{"formula": "hexagonal lead(II) oxide (PbO)", "sg": "P6₃mc", "experimental value": "PbO (P4/nmm): smallest direct gap = 2.84 eV (300 K, optical absorption)", "xc": "MS2", "computed smallest valence-to-conduction band gap at the same k-point [eV]": 1.995}